DFT results

According to DFT (PBEsol), tetragonal NaLuS₂ (sodium lutetium sulfide) (space group I4₁/amd) has a volume of 20.6 Å³/atom. Measurements on NaLuS2 (R-3m) find a volume of 21.49 Å³/atom (293 K, diffraction).
According to r²SCAN+D4, the (100) facet of monoclinic Cd₂ZnTe₃ (space group C2) (film thickness 6.7 Å) has a surface energy of 0.38 J/m2.